AlBN2 in P3m1, -1% biaxial strain in the (0001) plane; GW (G₀W₀@PBE); calculated band gap: 5.45 eV
4H-Au; DFT-PBEsol (remark: doubtful); mean nearest-neighbour (NN) spacing: 2.888 Å; average of the 12 shortest interatomic distances from the Au site: 2.903 Å
tetragonal ZrS in P4/nmm, under biaxial strain of -1.5% in the (001) plane; revPBE; volume: 18.0 Å³ per atom [experimental value: unstrained ZrS (P4/nmm): volume = 19.88 Å³/atom (diffraction)]
tetragonal BaCaHf2O6 in I4mm; DFT-r2SCAN; D_calc: 7.342 g/cc; mean nearest-neighbour (NN) spacing: 2.163 Å; length of lattice vector a: 5.835 Å; c: 8.374 Å